Computed values

We ran PBE on VOs$_3$B$_4$ (#63) and found that its largest local spin magnetic moment μ$_{spin}$ is 1.270 μ_B.

Experimentally, Ni2SiO4 (Pnma) has an ordered moment of 2.08 μB (for Ni, the larger of two sites' moments, at 2 K, by neutron diffraction, on a powder). When nickel orthosilicate (Ni$_2$SiO$_4$) (#227) (under biaxial strain of +2.4% in the (111) plane, other dimensions fixed) is calculated with AM05, the largest local spin magnetic moment μ$_{spin}$ is 1.551 μ_B.